At the DFT-r2SCAN level, La3NbO7 in Cmcm shows an atomic volume of 14.9 Å^3/atom. Measurements on La3NbO7 (Cmcm) find a volume of 15.01 Å³/atom (diffraction).
At the DFT-r2SCAN level, CoPdSbAs in Pmm2 (-1.2% biaxial strain in the (001) plane) shows an atomic volume of 16.8 Å^3/atom.
According to PBE+D3(BJ), KAlTe2 in Amm2 has an atomic volume of 31.2 Å^3/atom.
At the DFT-PBE level, Ag₂Ni₃P in R3̄m, #166 shows an atomic volume of 13.2 Å^3/atom.
At the DFT-PBE level, Ti in P6/mmm (at 2 GPa) shows an atomic volume of 16.9 Å^3/atom. In experiments on Ti (P63/mmc) at ambient pressure, the volume is 17.66 Å³/atom (diffraction).
At the DFT-PBEsol level, Ge₂SeTe in R3̄m, #166 shows an atomic volume of 23.5 Å^3/atom.
According to DFT-PBEsol, NbW₅ in Cmmm, #65 (at 3 gigapascals) has an atomic volume of 15.8 Å^3/atom.
According to DFT (LDA), KTaO₃ (potassium tantalate) in Pnma, #62 has an atomic volume of 14.4 Å^3/atom. When KTaO3 (Pm-3m) is measured, the volume is 12.69 Å³/atom (298 K, diffraction).
At the SevenNet-0 (machine-learned potential) level, GaAlP₂ in P4̄m2, #115 shows an atomic volume of 20.9 Å^3/atom.
At the PBE+D3(BJ) level, Cu2WS4 in P-42m shows an atomic volume of 20.9 Å^3/atom.
According to DFT-PBE, RbLaIrO₄ in I4mm, #107 (under biaxial strain of -1% in the (100) plane) has an atomic volume of 14.5 Å^3/atom.
According to SevenNet-0 (machine-learned potential), Sr₂CuWO₆ (strontium copper tungstate) in I4/m, #87 (uniaxial strain ε = +3% along [100]) has an atomic volume of 13.1 Å^3/atom. When unstrained Sr2CuWO6 (I4/m) is measured, the volume is 12.32 Å³/atom (diffraction).
At the DFT (LDA) level, PbSi₃C₂Ge₂ in P3m1, #156 shows an atomic volume of 15.7 Å^3/atom.
At the PET-OMAD-S (machine-learned potential) level, ScAl₃C₃ in P6₃/mmc, #194 (under biaxial strain of +2.25% in the (0001) plane) shows an atomic volume of 11.9 Å^3/atom. Measurements on unstrained ScAl3C3 (P63/mmc) find a volume of 11.68 Å³/atom (diffraction).
At the DFT (LDA) level, SrTiO₃ (strontium titanate) in Amm2, #38 (uniaxial strain ε = +1.5% along [001]) shows an atomic volume of 11.6 Å^3/atom. In the lab, unstrained SrTiO3 (Pm-3m) shows a volume of 11.91 Å³/atom (diffraction).
At the DFT-PBE level, WMoO₆ in P4/mmm, #123 shows an atomic volume of 14.1 Å^3/atom.